Computed values

HSE06@PBE gives Mo1 O12 W3 (Pmmm, orthorhombic) (biaxially strained by -1.6% in the (010) plane) a calculated E$_{g}$^dir of 1.945 eV. r²SCAN+rVV10 gives Al5 As5 Ga1 Sb1 (Pmm2, orthorhombic) ([100]–[010] shear strain: +3%) a calculated E$_{g}$^dir of 1.246 eV. DFT-LDA gives As1 Hf4 N2 S1 (P$\bar{6}$m2, hexagonal) (in the Hf$_{4}$C$_{2}$AsS lattice) a calculated band-gap energy of 0.0 eV. r²SCANh gives C14H14Cl2N2OZn (P-1) (at 2 GPa) a calculated E$_{g}$^dir of 2.462 eV. HSE06 hybrid DFT predicts that Ag1 Ba4 P1 (P2/m, monoclinic) has a DOS within ~0.2 eV of E$_{F}$ of 0.556 states/eV per atom. HSE06+D3(BJ) gives As1 Ca1 Ru1 (P4/nmm, tetragonal) (in the BaRuAs lattice) a calculated band-gap energy of 0.0 eV. EAM (force field) predicts that Ti2CoCu (P4/mmm) has a cell volume per atom of 14 Å^3/atom. HSE06 hybrid DFT predicts that CdZn5S6 (R3) (+3% uniaxial strain along [11-20]) has a calculated E$_{g}$^dir of 2.978 eV, an elastic strain energy of 4.611 meV per atom and a uniaxial stress (tension positive) of 2.528 GPa. AM05 gives Au1 Bi4 Pd5 (Immm, orthorhombic) a DOS within ~0.2 eV of E$_{F}$ of 0.469 states/eV per atom. r2SCAN meta-GGA gives C2 Ge1 Si1 (Pmm2, orthorhombic) a lattice parameter a of 2.567 Å, a lattice parameter b of 3.397 Å, a lattice parameter c of 5.340 Å, a theoretical density of 4.449 g/cc and a mean nearest-neighbour distance of 1.779 Å. r²SCANh gives LiTcO4 (Cmcm) (on the lattice of LiMnO4) a calculated band-gap energy of 4.2 eV. TPSSh gives Cd1 Pb5 Se1 Te5 (P3m1, trigonal) (in the Pb$_{5}$ZnSeTe$_{5}$ lattice) a calculated band-gap energy of 1.0 eV. rMS-RPBEl gives lead metastannate (I4/mcm, tetragonal) (biaxially strained by -0.75% in the (001) plane) a cell volume per atom of 14 Å^3/atom. Experimentally, unstrained PbSnO3 (Fd-3m) has a volume of 15.39 Å³/atom (diffraction). r2SCAN meta-GGA gives Cr3 Fe1 (Cmcm, orthorhombic) (biaxially strained by -1.6% in the (001) plane) a maximum first-shell Fe–neighbour separation r$_{max}$ of 2.830 Å and an ε$_{⊥}$ (normal to the (001) plane) of -1.613 %. optB86b-vdW gives Be2Si2P3As (Pm) (P1 order with 50% unlike pairs) (remark: doubtful: it includes the strain energy of another functional's geometry) a ΔH$_{f}$ of -0.3 eV/atom. HSE06 hybrid DFT gives Re7 V2 (P$\bar{3}$m1, trigonal) (biaxially strained by -2.4% in the (0001) plane) a DOS within ~0.2 eV of E$_{F}$ of 0.589 states/eV per atom, an elastic strain energy of 32.36 meV per atom and an average in-plane normal stress (+ tensile, − compressive) of -15.23 GPa. WC gives As2 Mn1 O6 (P$\bar{3}$1m, trigonal) (parallel spin configuration) a calculated band-gap energy of 0.2 eV. rigid-ion Morse (force field) gives Ge1 O10 Sc4 Si1 (I$\bar{4}$m2, tetragonal) ([110]–[001] shear strain: +1.5%) an elastic strain energy of 0.865 meV per atom and a shearing stress (τ) of 1.448 GPa. PBEsol+SOC gives HoAl2 (Fd-3m) (remark: not the ground state) a DOS within ~0.2 eV of E$_{F}$ of 1.598 states/eV per atom, a maximum local spin moment of 3.450 μB and a maximum magnitude of the site-projected orbital moment of 3.766 μB. In experiments on it, the ordered moment is 8.6 μB (for Ho, polarized neutron diffraction). r²SCAN+rVV10 predicts that simple cubic arsenic has a DOS within ~0.2 eV of E$_{F}$ of 0.397 states/eV per atom and a mean carrier speed at the Fermi energy of 16.82 10⁵ m/s. SG4 gives Cd3 Ru2 Y1 (P6/mmm, hexagonal) (under 5 GPa) a cell volume per atom of 19 Å^3/atom. RS-DDH gives LuScCu2O2Se2 (P4mm) (-3% uniaxial strain along [110]) a calculated band-gap energy of 2.1 eV. DFT (PBEsol) predicts that CoRhCl6 (R-3) (remark: doubtful: the run may have ended in a false, metastable or unconverged electronic or spin state) has a net spin moment of 0.5 μB/atom. r2SCAN meta-GGA predicts that Y6As2Sb3Bi (C2/m) (-1% biaxial strain in the (001) plane) has a cell volume per atom of 28 Å^3/atom.